First-principles data

GGA-PBE run on GeBiSbTe₄, sheet, in-plane uniaxial ε = +4%, ⊥ shortest lattice translation, other dimensions kept constant finished: mean distance to the nearest neighbour = 3.025 Å, height between the outermost atoms = 10.79 Å, shortest distance from Te to its first shell of neighbours = 2.998 Å, longest distance from Te to its first shell of neighbours = 3.281 Å
HSE06@PBE run on CdZn₃O₄ (P3m1), uniaxial [0001] strain of +1.5% finished: calculated band gap = 1.69 eV; vs experiment: CdZn3O4 (alloy, P63mc): band gap = 2.46 eV (film, near-band-edge luminescence)
GGA-PBEsol run on ZnSnSi₂O₇ (C2) finished: calculated smallest direct gap = 3.001 eV
r²SCAN+SOC run on GeZrN₂ (P-6m2) (remark: doubtful) finished: density of states within about 0.2 eV of the Fermi level = 0.192 states/eV per atom, mean Fermi velocity = 2.694 10⁵ m/s
GGA-PBEsol run on GeSn₅ (P3m1) finished: volume = 32.8 Å³ per atom
SevenNet-l3i5 (machine-learned potential) run on TiZr₃O₈ (I4/mmm) finished: formation energy = -3.12 eV per atom
LDA run on InGaAl₂O₆ (R3), (10-10) in-plane biaxial strain of -3.6% finished: volume = 9.2 Å³ per atom
r²SCAN run on CaMg₂Sb₂ (P-3m1), using the CaMg₂Bi₂ cell parameters finished: elastic Debye temperature = 278.6 K
r²SCAN run on Li₄Mn₃O₆ (P1) finished: calculated gap between filled and empty bands at the mesh's k-points, which can be wider than the band gap (0 if under 0.1 eV) = 0.00 eV
r²SCAN run on TiW (P2₁/m), +1.5% biaxial strain in (001), no Poisson relaxation (remark: without LO-TO splitting) finished: highest zone-center phonon = 257 cm⁻¹
LDA run on In6GaAlN8 (Pm) (remark: doubtful: it includes the strain energy of another functional's geometry) finished: formation energy = -0.37 eV per atom
PBE+D3(BJ) run on trigonal Se (P3221) finished: hole mass (harmonic mean over directions) = 0.233 m_e; vs experiment: hole mass = 1.4 m_e (trigonal, density-of-states)
GGA-PBEsol run on Ni₂AuAg (Pmm2), uniaxial [100] strain of -3% finished: calculated band gap = 0.00 eV
GGA-PBE run on Mg₂ZrO₄ (Imma), uniaxially strained by +3% along [010], zero transverse strain (remark: doubtful) finished: electron effective mass = 1.35 electron masses
rigid-ion Morse (force field) run on ideal beta-cristobalite germania (Fd-3m) finished: volume = 20.8 Å³ per atom; vs experiment: GeO2 (P42/mnm): volume = 9.26 Å³/atom (diffraction)
MACE-MPA-0 (machine-learned potential) run on Pt₄GeSn (P-6m2) finished: volume = 16.6 Å³ per atom
rev-vdW-DF2 run on SnGe (P6₃/mmc) (remark: doubtful: it includes the strain energy of another functional's geometry) finished: energy relative to the I-4m2 structure = 38.37 meV/atom
HSE06@PBE run on rock salt silver(I) chloride, +2% biaxial strain in (001), no Poisson relaxation finished: calculated smallest direct gap = 4.560 eV; vs experiment: unstrained AgCl (Fm-3m): smallest direct gap = 5.15 eV (single crystal, direct transition at zone centre)
GGA-PBE run on B1 magnesia, uniaxial [111] strain of -0.8% finished: calculated band gap = 5.10 eV; vs experiment: unstrained MgO (NaCl type, Fm-3m): band gap = 8.0 eV
PBE+D3(BJ) run on W2S3Te (P3m1), -1.2% uniaxial strain along [1-100] finished: volume = 18.8 Å³ per atom
PET-OMat-S (machine-learned potential) run on TaNbP2 (Imm2), +0.5% biaxial strain in the (010) plane (remark: without LO-TO splitting) finished: highest zone-center phonon = 380 cm⁻¹
PET-OMAD-S (machine-learned potential) run on Pt4Si3Ge (Pm), -1.5% biaxial strain in the (001) plane finished: energy relative to the unstrained cell = 5.574 meV/atom, mean in-plane stress, positive in tension = -4.012 GPa
GGA-PBE run on Zr₃Se₅S, sheet, using the Sn₃Se₅S cell parameters finished: electron effective mass = 0.45 electron masses
PBE0@PBE run on ZrPtS₄ (P2/m), uniaxial [001] strain of +2% finished: calculated smallest direct gap = 2.193 eV
GGA-PBEsol run on Nb₆PbGe (P-6m2), using the V₆PbGe cell parameters finished: mean distance to the nearest neighbour = 2.683 Å, mean distance from the Nb site to its 12 nearest neighbours = 2.733 Å
PET-OMAD-S (machine-learned potential) run on Pb2CGe (P3m1), at 8 GPa finished: volume = 20.9 Å³ per atom
GGA-PBEsol run on AlInNSb (Pmm2) finished: density = 5.644 g/cm³, mean distance to the nearest neighbour = 2.185 Å, lattice constant a = 3.260 Å, lattice constant b = 4.284 Å, lattice constant c = 5.847 Å, mean distance from the N site to its 4 nearest neighbours = 2.090 Å
GGA-PBE run on TiPdSi₂ (P2₁/m), (100) in-plane biaxial strain of -1.6% finished: density of states within about 0.2 eV of the Fermi level = 0.343 states/eV per atom, energy relative to the unstrained cell = 4.323 meV/atom, mean in-plane stress, positive in tension = -2.809 GPa
GW (G0W0 from PBE) run on wurtzite aluminum antimonide (P6₃mc) finished: calculated band gap = 1.44 eV; vs experiment: AlSb (F-43m): band gap = 1.58 eV (indirect)
GGA-PBE run on CdZn5O6 (P3m1), +1% biaxial strain in the (0001) plane finished: lattice constant a = 3.364 Å, lattice constant c = 16.22 Å, density = 5.591 g/cm³, mean distance to the nearest neighbour = 2.018 Å, shortest distance from Cd to its first shell of neighbours = 2.171 Å, longest distance from Cd to its first shell of neighbours = 2.253 Å
PET-OMat-S (machine-learned potential) run on Mo₄Te₇S (Cm) (remark: doubtful: it includes the strain energy of another functional's geometry) finished: formation energy = -0.33 eV per atom
r²SCAN run on Nb₂Se₃ (P2₁/m), uniaxially strained by +2.4% along [100], zero transverse strain finished: density of states within about 0.2 eV of the Fermi level = 0.468 states/eV per atom